## Ca3ZnMnO6 (R-3c)
r2SCAN+U and HSE06 results
high-frequency relative permittivity: 4.16
ionic dielectric constant: 10.8
refractive index: 2.04
birefringence: 0.119
reflectance R (hν < Eg): 0.117
clamped-ion polarisability: 15.6 Å³ per formula unit

## strontium hypophosphite (Sr(H2PO2)2) (C2/c)
hybrid DFT (HSE06) results
high-frequency relative permittivity: 2.59
refractive index: 1.61
birefringence: 0.017
reflectance R (hν < Eg): 0.054
clamped-ion polarisability: 10.9 Å³ per formula unit

## BST50 (BaSrTi2O6) (I4mm)
DFT (r2SCAN) results
remark: has imaginary modes
high-frequency relative permittivity: 5.50
refractive index: 2.34
birefringence: 0.104
reflectance R (hν < Eg): 0.162
clamped-ion polarisability: 17.8 Å³ per formula unit
largest ωLO among the polar modes: 751 cm⁻¹
experimental value: Ba0.5Sr0.5TiO3 (alloy, Pm-3m): electronic permittivity 5.72 (298 K, square of refractive index, film deposited at 40% OMR, refractive index squared), refractive index 2.37 (film, at 600 nm, 298 K)

## Dy2(SO3)2(SO4)·2H2O (C2/c)
DFT (r2SCAN) results
high-frequency relative permittivity: 2.81
ionic dielectric constant: 4.17
refractive index: 1.68
birefringence: 0.089
reflectance R (hν < Eg): 0.064
clamped-ion polarisability: 21.9 Å³ per formula unit

## ferrous orthosilicate (Fe2SiO4) (R-3)
hybrid DFT (HSE06) results
high-frequency relative permittivity: 3.86
refractive index: 1.97
birefringence: 0.025
reflectance R (hν < Eg): 0.106
clamped-ion polarisability: 8.18 Å³ per formula unit
experimental value: Fe2SiO4 (Pnma): electronic permittivity 3.5 (along b, 295 K, oscillator fit to polarized infrared reflectance); Fe2SiO4 (fayalite, Pnma): refractive index 1.86 (at 589 nm, single listed value), size of the birefringence 0.052

## CaFeSn(PO4)3 (R3c)
r2SCAN+U and HSE06 results
high-frequency relative permittivity: 2.83
ionic dielectric constant: 5.38
refractive index: 1.68
birefringence: 0.010
reflectance R (hν < Eg): 0.065
clamped-ion polarisability: 21.4 Å³ per formula unit

## InGa2N3 (Cmc2_1)
hybrid DFT (HSE06) results
high-frequency relative permittivity: 5.67
refractive index: 2.38
birefringence: 0.029
reflectance R (hν < Eg): 0.167
clamped-ion polarisability: 11.0 Å³ per formula unit
experimental value: InGa2N3 (alloy, P63mc): electronic permittivity 5.48 (film, NIR-UV spectroscopic ellipsometry)

## 4H-cadmium(II) bromide
r2SCAN and r2SCAN+rVV10 results
high-frequency relative permittivity: 3.85
ionic dielectric constant: 3.61
refractive index: 1.96
birefringence: 0.156
reflectance R (hν < Eg): 0.106
clamped-ion polarisability: 10.0 Å³ per formula unit
experimental value: CdBr2 (R-3m): refractive index 2.027 (at 589 nm, middle principal value)

## Sr2V3O8(OH) (P2_1/m)
r2SCAN+U and HSE06 results
remark: has imaginary modes
high-frequency relative permittivity: 3.64
refractive index: 1.91
birefringence: 0.080
reflectance R (hν < Eg): 0.097
clamped-ion polarisability: 21.2 Å³ per formula unit
largest ωLO among the polar modes: 3165 cm⁻¹

## ScVO2(SeO3)2 (P2_1/c)
hybrid DFT (HSE06) results
high-frequency relative permittivity: 3.62
refractive index: 1.90
birefringence: 0.093
reflectance R (hν < Eg): 0.097
clamped-ion polarisability: 18.1 Å³ per formula unit

## Cu3VTe3Se (R3m)
hybrid DFT (HSE06) results
high-frequency relative permittivity: 8.27
refractive index: 2.88
birefringence: 0.123
reflectance R (hν < Eg): 0.234
clamped-ion polarisability: 33.5 Å³ per formula unit

## 1T-TiS2 (P-3m1)
r2SCAN and r2SCAN+rVV10 results
high-frequency relative permittivity: 16.1
ionic dielectric constant: 91.3
refractive index: 4.01
birefringence: 1.691
reflectance R (hν < Eg): 0.361
clamped-ion polarisability: 11.5 Å³ per formula unit
experimental value: electronic permittivity 13.7 (in the basal plane, infrared reflectivity), refractive index 3.79 (at 589 nm, only one index listed)

## Li4Sr3Si2N6 (C2/m)
DFT (r2SCAN) results
high-frequency relative permittivity: 4.68
ionic dielectric constant: 16.2
refractive index: 2.16
birefringence: 0.098
reflectance R (hν < Eg): 0.135
clamped-ion polarisability: 24.0 Å³ per formula unit

## orthorhombic rubidium perchlorate
hybrid DFT (HSE06) results
high-frequency relative permittivity: 2.14
refractive index: 1.46
birefringence: 0.003
reflectance R (hν < Eg): 0.035
clamped-ion polarisability: 6.58 Å³ per formula unit
experimental value: refractive index 1.4701 (at 589 nm)

## Eu2FeH6 (Fm-3m)
hybrid DFT (HSE06) results
high-frequency relative permittivity: 4.85
refractive index: 2.20
birefringence: 0.000
reflectance R (hν < Eg): 0.141
clamped-ion polarisability: 12.8 Å³ per formula unit

## calcium magnesium pyrophosphate (CaMgP2O7) (P-1)
DFT (r2SCAN) results
high-frequency relative permittivity: 2.68
ionic dielectric constant: 5.54
refractive index: 1.64
birefringence: 0.025
reflectance R (hν < Eg): 0.059
clamped-ion polarisability: 10.8 Å³ per formula unit